Simulation summary

With DFT (PBEsol), we obtain for ordered Hg0.25Zn0.75Se0.75Te0.25 in P3m1, no. 156 (remark: without LO-TO splitting) a top optical phonon of 221 cm-1.
With DFT (PBEsol), we obtain for Ga3RuFe2 in P4/mmm, no. 123 (remark: without LO-TO splitting) a top optical phonon of 254 cm-1.
With DFT (r2SCAN), we obtain for In2CuAgTe4 in I-42m, no. 121 ((001)-plane biaxial strain: -2%) (remark: without LO-TO splitting) a top optical phonon of 181 cm-1.
With optB86b-vdW, we obtain for TeSe2 in C2/m, no. 12 (remark: doubtful: it relaxed to a cell whose proportions differ from the given one's by over 8%; without LO-TO splitting) a top optical phonon of 171 cm-1.
With DFT (r2SCAN), we obtain for NiScF6 in R-3, no. 148 (remark: without LO-TO splitting) a top optical phonon of 620 cm-1.
Calculations on ordered Mg0.2Hg0.4Zn0.4S in R3m, no. 160 with PET-MAD-S 1.6 (machine-learned potential) (remark: without LO-TO splitting) yield a top optical phonon of 378 cm-1.
With DFT (r2SCAN), we obtain for SnAuCu in I4/mmm, no. 139 (ε_[110] = +1.5%, uniaxial) (remark: without LO-TO splitting) a top optical phonon of 173 cm-1.
Calculations on CrV3Ti2 in R-3m, no. 166 with DFT (r2SCAN) (remark: without LO-TO splitting) yield a top optical phonon of 336 cm-1.
With DFT (PBEsol), we obtain for InScYN3 in P3m1, no. 156 (remark: without LO-TO splitting) a top optical phonon of 587 cm-1.
Calculations on ThAg2K2S4 in C2/m, no. 12 with DFT (PBEsol) (remark: without LO-TO splitting) yield a top optical phonon of 283 cm-1.
With DFT (r2SCAN), we obtain for CuYCaSe3 in Cmcm, no. 63 (remark: without LO-TO splitting) a top optical phonon of 219 cm-1.
With PET-OMAD-S (machine-learned potential), we obtain for In6AsP2Sb3 in C2/m (remark: without LO-TO splitting) a top optical phonon of 220 cm-1.
Calculations on ZrZnK2S4 in P2/m, no. 10 with Hartree-Fock (remark: without LO-TO splitting) yield a top optical phonon of 340 cm-1.
Calculations on wurtzite InAs in P63mc (-3% biaxial strain in the (0001) plane) with DFT (PBEsol) (remark: without LO-TO splitting) yield a top optical phonon of 223 cm-1. When InAs (P63mc) is measured, the highest zone-centre phonon is 217.2 cm⁻¹ (nanostructure, 78 K, Raman scattering).
With PET-OMAD-S (machine-learned potential), we obtain for Ga2In2BAs5 in I-4m2, no. 119 (ε_[110] = +4.5%, uniaxial) (remark: without LO-TO splitting) a top optical phonon of 514 cm-1.
Calculations on Ag2CsI3 in Immm, no. 71 with DFT (PBEsol) (remark: without LO-TO splitting) yield a top optical phonon of 127 cm-1.
Calculations on AuPt2Mg3 in P4/mmm, no. 123 with PET-OMAD-S (machine-learned potential) (remark: without LO-TO splitting) yield a top optical phonon of 309 cm-1.
With DFT (r2SCAN), we obtain for Ag3NaRb2Cs2S4 in Fmm2, no. 42 (remark: without LO-TO splitting) a top optical phonon of 232 cm-1.
With DFT (r2SCAN), we obtain for VTaC2 in Pmmn, no. 59 (remark: without LO-TO splitting) a top optical phonon of 681 cm-1.
Calculations on MgCa2S3 in P-3m1, no. 164 with DFT (r2SCAN) (remark: without LO-TO splitting) yield a top optical phonon of 348 cm-1.
With DFT (r2SCAN), we obtain for HfCo2Si2 in I4/mmm, no. 139 ((110)-plane biaxial strain: +1%) (remark: without LO-TO splitting) a top optical phonon of 517 cm-1.
Calculations on InLaF6 in Fm-3m, no. 225 (+2% equibiaxial strain in (001), other strain components zero) with DFT (PBEsol) (remark: without LO-TO splitting) yield a top optical phonon of 545 cm-1.
With DFT (PBEsol), we obtain for GaNaS2 in I-42d, no. 122 (lattice fixed to that of AgGaS2) (remark: without LO-TO splitting) a top optical phonon of 390 cm-1.
Calculations on AgEuTeF in P4/nmm, no. 129 (lattice fixed to that of EuAgSeF) with hybrid DFT (HSE06) (remark: without LO-TO splitting) yield a top optical phonon of 288 cm-1.
Calculations on magnesium germanium phosphide in P-4m2, no. 115 with DFT (PBEsol) (remark: without LO-TO splitting) yield a top optical phonon of 385 cm-1.
With DFT (r2SCAN), we obtain for Pb5C4Ge in I-4m2, no. 119 (remark: without LO-TO splitting) a top optical phonon of 510 cm-1.
With DFT (r2SCAN), we obtain for ilmenite-type zinc metagermanate (remark: without LO-TO splitting) a top optical phonon of 708 cm-1.
With DFT (PBEsol), we obtain for LiBeAs in P63mc (remark: without LO-TO splitting) a top optical phonon of 509 cm-1.
Calculations on Ti3ZrHf2N6 in C2/m, no. 12 (under 9 GPa) with DFT (PBEsol) (remark: without LO-TO splitting) yield a top optical phonon of 587 cm-1.
With hybrid DFT (HSE06), we obtain for NiAs-type scandium monotelluride (ε_[1-100] = -1%, uniaxial) (remark: without LO-TO splitting) a top optical phonon of 219 cm-1.
Calculations on ordered In0.25Al0.75P0.5Sb0.5 in Cm, no. 8 ((001)-plane biaxial strain: -1%) with SevenNet-0 (machine-learned potential) (remark: without LO-TO splitting) yield a top optical phonon of 404 cm-1.
Calculations on L21 Co2MnGe (ε_[111] = +0.8%, uniaxial) with MACE-MPA-0 (machine-learned potential) (remark: without LO-TO splitting) yield a top optical phonon of 232 cm-1.